First-principles data

[SG4] lutecium (Lu) (P63/mmc, No. 194): volume = 28 Å³/atom; vs measured: volume 29.50 Å³/atom (diffraction)
[DFT-PBEsol] Ru-Al-Ga compound Ru2AlGa (P4/mmm, No. 123): density of states within about 0.4 eV of the Fermi level = 0.795 states/eV per atom, shear modulus (Hill average) = 110.3 GPa, Young's modulus (Hill average) = 284.5 GPa, highest zone-centre vibration of the computed cell = 351.2 cm⁻¹, energy of mixing from RuAl and RuGa in the Pm-3m structure = -6.277 meV/atom, Poisson's ratio (Hill average) = 0.290
[MACE-MPA-0 (machine-learned potential)] Nb-Cu compound Nb3Cu2 (I4/mmm, No. 139), at 4 GPa (remark: without LO-TO splitting): top optical phonon = 217 cm-1
[r2SCAN+D3(BJ)] Sc-Pd-Ga compound Sc3PdGa5 (P-62m, No. 189): calculated band gap = 0.0 eV